Simulation summary

## trigonal MoNi2P2 (space group No. 164)
WC results
heat of formation: -0.51 eV/atom

## Ge2InSbSe5 (space group R3m), on the lattice of Ge2BiSbSe5
r2SCAN+rVV10 results
remark: doubtful: the gap is so narrow that the bands may be crossed or inverted
theoretical minimum direct energy gap: 0.383 eV

## trigonal W3S5Se (space group No. 156)
optPBE-vdW results
average volume per atom: 19.3 A^3/atom

## trigonal ZrNbWN3 (space group No. 164)
SevenNet-l3i5 (machine-learned potential) results
elastic stiffness c44: 91.03 GPa
Poisson's ratio (Hill): 0.351
longitudinal wave speed cL in a polycrystal: 6.349 km s⁻¹
isotropic aggregate VS: 3.045 km s⁻¹
ΘD (elastic): 458.3 K

## ScNiSi (space group P-62m)
optPBE-vdW results
heat of formation: -0.76 eV/atom

## Li6AsP (space group P-3m1), 2 + 2 superlattice
DFT (r2SCAN) results
heat of formation: -0.83 eV/atom

## orthorhombic ZnHg2Te3 (space group No. 24)
hybrid DFT (HSE06) results
remark: doubtful: it includes the strain energy of another functional's geometry
heat of formation: -0.26 eV/atom

## tetragonal RuPd2NiGe2 (space group No. 115)
DFT (LDA) results
N(E) within ~0.2 eV of EF: 0.781 states/eV per atom

## Zr2InN (space group P63/mmc), -0.75% uniaxial strain along [0001]
BEEF-vdW results
N(E) within ~0.2 eV of EF: 0.434 states/eV per atom
total energy per atom referenced to zero strain: 0.531 meV per atom
tension-positive uniaxial stress: -1.199 GPa

## orthorhombic CsTlCaBrI3 (space group No. 44)
DFT (LDA) results
remark: without LO-TO splitting
top zone-centre optical mode: 264 1/cm

## Ti2Ir (space group I4/mmm)
PET-OMat-S (machine-learned potential) results
elastic stiffness c44: 119.6 GPa
Poisson's ratio (Hill): 0.282
longitudinal wave speed cL in a polycrystal: 5.311 km s⁻¹
isotropic aggregate VS: 2.928 km s⁻¹
ΘD (elastic): 389.9 K

## tetragonal K2N3I (space group No. 127)
revM06 results
theoretical energy band gap: 6.51 eV

## monoclinic CaLaN4 (space group No. 5), at the lattice parameters of SrLaN4
hybrid DFT (HSE06) results
theoretical energy band gap: 0.00 eV

## Ta3C2As (space group P63/mmc)
PET-OMat-S (machine-learned potential) results
heat of formation: -0.57 eV/atom

## trigonal Li3YAs2 (space group No. 164)
optB88-vdW results
heat of formation: -1.10 eV/atom

## monoclinic Zr3Ti6CN2 (space group No. 12)
AM05 results
average volume per atom: 15.0 A^3/atom

## W2Ru (space group P4/mmm)
DFT (r2SCAN) results
N(E) within ~0.2 eV of EF: 1.119 states/eV per atom
Drude ħω_p (rms average over x, y and z): 5.284 eV
intraband plasma energy for polarisation parallel to the basal plane: 5.324 eV
ωp ∥ c: 5.203 eV
directionally averaged resistivity–mean free path product: 7.306 10⁻¹⁶ Ω m²
basal-plane resistivity scaling figure of merit (ρ0λ): 6.806 10⁻¹⁶ Ω m²

## trigonal Pb3S2Se (space group No. 164)
RPA@r2SCAN results
remark: doubtful: it includes the strain energy of another functional's geometry
heat of formation: -0.68 eV/atom

## tetragonal Si3CGe2 (space group No. 119), uniaxially strained by -3.6% along [110]
DFT (r2SCAN) results
average volume per atom: 16.8 A^3/atom

## LaIrAs (space group I41md), +1% biaxial strain in the (100) plane
DFT-PBEsol results
remark: without LO-TO splitting
top zone-centre optical mode: 246 1/cm

## orthorhombic CrSnO4 (space group No. 65)
DFT (LDA) results
total magnetic moment per atom: 0.33 Bohr magnetons per atom

## Na2InI3 (space group Immm)
DFT (r2SCAN) results
static εr: 13.2

## rhombohedral Y2Cu3Si (space group No. 166)
PET-OMat-S (machine-learned potential) results
remark: without LO-TO splitting
top zone-centre optical mode: 233 1/cm

## rhombohedral Sr2AgAs (space group No. 166), at the lattice parameters of Sr2AgP
WC results
theoretical energy band gap: 0.28 eV

## BaMg2P2O8 (space group P-3)
r2SCAN+D4 results
lowest optical-branch frequency at the BZ center (negative for an imaginary mode): 66.67 1/cm
mean electronic dielectric constant ε∞: 2.376
direction-averaged n(0): 1.542
refractive index difference ne − no: 0.003

## Ge5Si3 (space group Pm), +1.2% biaxial strain in the (001) plane
DFT (LDA) results
remark: doubtful: the gap is so narrow that the bands may be crossed or inverted
theoretical energy band gap: 0.07 eV

## orthorhombic HfTaW2Si2 (space group No. 42)
DFT-PBEsol results
heat of formation: -0.42 eV/atom

## BeCuGaSe3 (space group Cm)
DFT (r2SCAN) results
K0: 72 GPa

## hexagonal ordered Mg0.5Zn1.5Ag (space group No. 191)
HISS results
theoretical energy band gap: 0.00 eV

## Pt (space group Fm-3m)
hybrid DFT (HSE06) results
N(E) within ~0.2 eV of EF: 1.414 states/eV per atom
mean Fermi speed: 5.026 10⁵ m/s

## SrSi2 (space group P-3m1)
DFT-PBEsol results
average volume per atom: 22.7 A^3/atom
measured: SrSi2 (P4132): volume 23.26 Å³/atom (diffraction)

## Ba2MgAl2As4 (space group C2/m)
DFT (r2SCAN) results
theoretical energy band gap: 0.64 eV